{"formula": "CuFeI4", "sg": "I-4", "xc": "MACE-MPA-0 (machine-learned potential)", "remark": "not the ground state", "elastic stiffness coefficient c44 [GPa]": 6.76, "Poisson's ratio (Voigt–Reuss–Hill average)": 0.146, "longitudinal wave speed cL in a polycrystal [km/s]": 1.601, "transverse acoustic velocity vT in polycrystalline form [km/s]": 1.031, "Debye temperature from elastic constants [K]": 98.00}
{"formula": "MgHg2Zn5Te8", "sg": "P3m1, #156", "xc": "PET-OMAD-S+D3(BJ) (machine-learned potential)", "elastic stiffness coefficient c44 [GPa]": 14.47, "Poisson's ratio (Voigt–Reuss–Hill average)": 0.345, "longitudinal wave speed cL in a polycrystal [km/s]": 3.361, "transverse acoustic velocity vT in polycrystalline form [km/s]": 1.633, "Debye temperature from elastic constants [K]": 177.6}
{"formula": "ZnSnSeO6", "sg": "P312, #149", "xc": "SevenNet-l3i5 (machine-learned potential)", "elastic stiffness coefficient c44 [GPa]": 19.15, "Poisson's ratio (Voigt–Reuss–Hill average)": 0.363, "longitudinal wave speed cL in a polycrystal [km/s]": 5.468, "transverse acoustic velocity vT in polycrystalline form [km/s]": 2.534, "Debye temperature from elastic constants [K]": 375.5}
{"formula": "LaRhSn3", "sg": "I4mm", "xc": "PET-OMAD-S (machine-learned potential)", "elastic stiffness coefficient c44 [GPa]": 3.41, "Poisson's ratio (Voigt–Reuss–Hill average)": 0.427, "longitudinal wave speed cL in a polycrystal [km/s]": 3.455, "transverse acoustic velocity vT in polycrystalline form [km/s]": 1.234, "Debye temperature from elastic constants [K]": 144.1}
{"formula": "Hf3Cu", "sg": "P4/mmm, #123", "xc": "PET-OMat-S (machine-learned potential)", "elastic stiffness coefficient c44 [GPa]": 73.58, "Poisson's ratio (Voigt–Reuss–Hill average)": 0.291, "longitudinal wave speed cL in a polycrystal [km/s]": 3.859, "transverse acoustic velocity vT in polycrystalline form [km/s]": 2.094, "Debye temperature from elastic constants [K]": 258.3}
{"formula": "ordered Hf0.5Zr1.5Cu", "sg": "P4mm, #99", "xc": "PET-OMat-S (machine-learned potential)", "elastic stiffness coefficient c44 [GPa]": 59.44, "Poisson's ratio (Voigt–Reuss–Hill average)": 0.313, "longitudinal wave speed cL in a polycrystal [km/s]": 4.433, "transverse acoustic velocity vT in polycrystalline form [km/s]": 2.313, "Debye temperature from elastic constants [K]": 287.6}
{"formula": "In5AlP6", "sg": "R3, #146", "xc": "SevenNet-0 (machine-learned potential)", "elastic stiffness coefficient c44 [GPa]": 26.76, "Poisson's ratio (Voigt–Reuss–Hill average)": 0.291, "theoretical Vickers hardness (Hv, empirical model) [GPa]": 4.252, "longitudinal wave speed cL in a polycrystal [km/s]": 4.716, "transverse acoustic velocity vT in polycrystalline form [km/s]": 2.559, "Debye temperature from elastic constants [K]": 289.5}
{"formula": "potassium metagallate", "sg": "P-3m1, #164", "xc": "PET-MAD-S 1.6 (machine-learned potential)", "elastic stiffness coefficient c44 [GPa]": 40.49, "Poisson's ratio (Voigt–Reuss–Hill average)": 0.286, "longitudinal wave speed cL in a polycrystal [km/s]": 6.436, "transverse acoustic velocity vT in polycrystalline form [km/s]": 3.521, "Debye temperature from elastic constants [K]": 508.2}
{"formula": "Cs5AuO2S", "sg": "P4/mmm, #123", "xc": "SevenNet-l3i5 (machine-learned potential)", "elastic stiffness coefficient c44 [GPa]": 2.91, "Poisson's ratio (Voigt–Reuss–Hill average)": 0.359, "longitudinal wave speed cL in a polycrystal [km/s]": 2.511, "transverse acoustic velocity vT in polycrystalline form [km/s]": 1.177, "Debye temperature from elastic constants [K]": 116.7}
{"formula": "CaPdNiP2", "sg": "I-4m2, #119", "xc": "PET-OMat-S (machine-learned potential)", "elastic stiffness coefficient c44 [GPa]": 61.51, "Poisson's ratio (Voigt–Reuss–Hill average)": 0.309, "longitudinal wave speed cL in a polycrystal [km/s]": 5.624, "transverse acoustic velocity vT in polycrystalline form [km/s]": 2.959, "Debye temperature from elastic constants [K]": 393.2}
{"formula": "ordered Ga0.5Al0.5Sb", "sg": "R3m, #160", "xc": "PET-OMAD-S (machine-learned potential)", "elastic stiffness coefficient c44 [GPa]": 20.51, "Poisson's ratio (Voigt–Reuss–Hill average)": 0.269, "theoretical Vickers hardness (Hv, empirical model) [GPa]": 3.848, "longitudinal wave speed cL in a polycrystal [km/s]": 4.079, "transverse acoustic velocity vT in polycrystalline form [km/s]": 2.295, "Debye temperature from elastic constants [K]": 246.9, "measured": "Ga0.5Al0.5Sb (alloy, F-43m): Knoop hardness 335 kgf/mm² (polycrystal)"}
{"formula": "Zn5SSe2Te2", "sg": "R3m, #160", "xc": "Stillinger-Weber (force field)", "elastic stiffness coefficient c44 [GPa]": 29.10, "Poisson's ratio (Voigt–Reuss–Hill average)": 0.321, "longitudinal wave speed cL in a polycrystal [km/s]": 5.074, "transverse acoustic velocity vT in polycrystalline form [km/s]": 2.608, "Debye temperature from elastic constants [K]": 299.1}
{"formula": "Cu2Ga2O5", "sg": "R3m, #160", "xc": "SevenNet-l3i5 (machine-learned potential)", "elastic stiffness coefficient c44 [GPa]": 17.91, "Poisson's ratio (Voigt–Reuss–Hill average)": 0.431, "longitudinal wave speed cL in a polycrystal [km/s]": 5.918, "transverse acoustic velocity vT in polycrystalline form [km/s]": 2.065, "Debye temperature from elastic constants [K]": 311.6}
{"formula": "Sr2RuAuSi2", "sg": "P-4m2, #115", "xc": "PET-MAD-S 1.6 (machine-learned potential)", "remark": "doubtful: it relaxed to a cell whose proportions differ from the given one's by over 8%", "elastic stiffness coefficient c44 [GPa]": 38.87, "Poisson's ratio (Voigt–Reuss–Hill average)": 0.192, "longitudinal wave speed cL in a polycrystal [km/s]": 3.217, "transverse acoustic velocity vT in polycrystalline form [km/s]": 1.985, "Debye temperature from elastic constants [K]": 228.8}
{"formula": "Hf4AlC2Se", "sg": "P-6m2", "xc": "PET-OMAD-S (machine-learned potential)", "elastic stiffness coefficient c44 [GPa]": 113.0, "Poisson's ratio (Voigt–Reuss–Hill average)": 0.214, "longitudinal wave speed cL in a polycrystal [km/s]": 5.005, "transverse acoustic velocity vT in polycrystalline form [km/s]": 3.021, "Debye temperature from elastic constants [K]": 395.5}
{"formula": "TiNbSnC", "sg": "P63mc", "xc": "PET-MAD-S 1.6 (machine-learned potential)", "elastic stiffness coefficient c44 [GPa]": 83.97, "Poisson's ratio (Voigt–Reuss–Hill average)": 0.255, "longitudinal wave speed cL in a polycrystal [km/s]": 5.530, "transverse acoustic velocity vT in polycrystalline form [km/s]": 3.172, "Debye temperature from elastic constants [K]": 421.7}
{"formula": "K2Rb2SeSO6", "sg": "P3m1, #156", "xc": "SevenNet-0 (machine-learned potential)", "elastic stiffness coefficient c44 [GPa]": 2.53, "highest Γ-point phonon frequency of the simulation cell [1/cm]": 873.8, "Poisson's ratio (Voigt–Reuss–Hill average)": 0.367, "longitudinal wave speed cL in a polycrystal [km/s]": 3.206, "transverse acoustic velocity vT in polycrystalline form [km/s]": 1.471, "Debye temperature from elastic constants [K]": 178.4}
{"formula": "chalcopyrite CdSnAs2", "sg": "I-42d", "xc": "PET-OMAD-S (machine-learned potential)", "elastic stiffness coefficient c44 [GPa]": 33.05, "highest Γ-point phonon frequency of the simulation cell [1/cm]": 222.3, "Poisson's ratio (Voigt–Reuss–Hill average)": 0.302, "longitudinal wave speed cL in a polycrystal [km/s]": 3.918, "transverse acoustic velocity vT in polycrystalline form [km/s]": 2.086, "Debye temperature from elastic constants [K]": 228.5, "measured": "transverse speed of sound 2.06 km/s, Debye temperature 228 K (chalcopyrite, ceramic, calorimetric, heat capacity)"}
{"formula": "LaPtCuGa", "sg": "R3m, #160", "xc": "MACE-MPA-0 (machine-learned potential)", "elastic stiffness coefficient c44 [GPa]": 21.41, "Poisson's ratio (Voigt–Reuss–Hill average)": 0.332, "longitudinal wave speed cL in a polycrystal [km/s]": 3.291, "transverse acoustic velocity vT in polycrystalline form [km/s]": 1.650, "Debye temperature from elastic constants [K]": 200.7}
{"formula": "L21 YCu2In", "xc": "PBEsol", "elastic stiffness coefficient c44 [GPa]": 50.48, "Poisson's ratio (Voigt–Reuss–Hill average)": 0.308, "longitudinal wave speed cL in a polycrystal [km/s]": 4.434, "transverse acoustic velocity vT in polycrystalline form [km/s]": 2.336, "Debye temperature from elastic constants [K]": 299.6}
{"formula": "Y2Sb", "sg": "P4/nmm, #129", "xc": "SevenNet-l3i5 (machine-learned potential)", "elastic stiffness coefficient c44 [GPa]": 14.71, "Poisson's ratio (Voigt–Reuss–Hill average)": 0.354, "longitudinal wave speed cL in a polycrystal [km/s]": 4.014, "transverse acoustic velocity vT in polycrystalline form [km/s]": 1.906, "Debye temperature from elastic constants [K]": 209.2}
{"formula": "RuRhP", "sg": "F-43m, #216", "xc": "BLYP", "elastic stiffness coefficient c44 [GPa]": 21.00, "Poisson's ratio (Voigt–Reuss–Hill average)": 0.382, "longitudinal wave speed cL in a polycrystal [km/s]": 5.437, "transverse acoustic velocity vT in polycrystalline form [km/s]": 2.373, "Debye temperature from elastic constants [K]": 322.4}
{"formula": "Sr2ZrPbO6", "sg": "R3, #146", "xc": "PBEsol", "elastic stiffness coefficient c44 [GPa]": 54.19, "highest Γ-point phonon frequency of the simulation cell [1/cm]": 712.0, "Poisson's ratio (Voigt–Reuss–Hill average)": 0.307, "longitudinal wave speed cL in a polycrystal [km/s]": 5.614, "transverse acoustic velocity vT in polycrystalline form [km/s]": 2.965, "Debye temperature from elastic constants [K]": 407.3}
{"formula": "NiAgAl2", "sg": "Fm-3m, #225", "xc": "HSE12s", "elastic stiffness coefficient c44 [GPa]": 73.92, "Poisson's ratio (Voigt–Reuss–Hill average)": 0.353, "longitudinal wave speed cL in a polycrystal [km/s]": 5.414, "transverse acoustic velocity vT in polycrystalline form [km/s]": 2.578, "Debye temperature from elastic constants [K]": 359.2}